First-principles data

DFT (PBE) predicts that Pt2 S8 Sn1 Ti1 (C2/m) (+1.2% biaxial strain parallel to (001)) has an average volume per atom of 22.0 Å^3/atom.

PET-OMat-S (machine-learned potential) predicts that O5 Ta1 V1 (P2$_1$/m) (-2% [100] uniaxial strain) has an average volume per atom of 13.1 Å^3/atom. Experiment gives unstrained O5 Ta1 V1 (Pnma) a volume of 16.19 Å³/atom (diffraction).

DFT (PBEsol) gives As1 Cs2 Cu1 F6 (P4/mmm) an average volume per atom of 17.6 Å^3/atom.

DFT (PBEsol) predicts that MnP-type NiSi (-0.8% biaxial strain parallel to (001)) has an average volume per atom of 11.7 Å^3/atom. Experimentally, unstrained NiSi (Pnma) has a volume of 12.09 Å³/atom (diffraction).

r2SCAN+rVV10 predicts that Mo1 S3 Se1 Ta1 (P3m1) (+1.6% biaxial strain parallel to (0001)) has an average volume per atom of 20.0 Å^3/atom.

DFT-LDA predicts that Mo1 S3 Se1 Ti1 (P3m1) (-1.5% [11$\bar{2}$0] uniaxial strain) has an average volume per atom of 17.9 Å^3/atom.

DFT (PBEsol) gives hcp Ni (P6$_3$/mmc) (-1.6% [1$\bar{1}$00] uniaxial strain) an average volume per atom of 10.3 Å^3/atom. Measurements on unstrained Ni (Fm-3m) find a volume of 10.94 Å³/atom (diffraction).

DFT (PBEsol) predicts that Cd5 Hg1 S6 (Cm) (+1% biaxial strain parallel to (001)) has an average volume per atom of 25.2 Å^3/atom.

SevenNet-l3i5 (machine-learned potential) gives rock-salt AgBr (Fm$\bar{3}$m) (under an applied pressure of 1 GPa) an average volume per atom of 24.5 Å^3/atom. Measurements on AgBr (Fm-3m) at ambient pressure find a volume of 24.04 Å³/atom (diffraction).

PET-OMat-S (machine-learned potential) gives Cd1 Mg4 S5 (P3m1) an average volume per atom of 23.7 Å^3/atom.

DFT-LDA gives Si1 Sn1 (Cm) (+0.75% [010] uniaxial strain) an average volume per atom of 26.3 Å^3/atom.

GFN1-xTB (tight binding) predicts that Ag2 Cl1 I1 (R$\bar{3}$m) has an average volume per atom of 25.2 Å^3/atom.

DFT (PBEsol) gives Al1 Ga3 Sb4 (P3m1) an average volume per atom of 28.6 Å^3/atom.

DFT-LDA predicts that Co1 Ir3 Sb4 Zr4 (P$\bar{4}$3m) has an average volume per atom of 19.8 Å^3/atom.

DFT-LDA predicts that Mo1 N6 Nb2 Ru1 Ta2 (P$\bar{6}$) has an average volume per atom of 11.0 Å^3/atom.

DFT (PBEsol) predicts that rhombohedral Sb (R-3m) (-1% uniaxial strain along [11-20]) has an average volume per atom of 29.5 Å^3/atom. In experiments on unstrained Sb (R-3m), the volume is 29.99 Å³/atom (78 K, diffraction).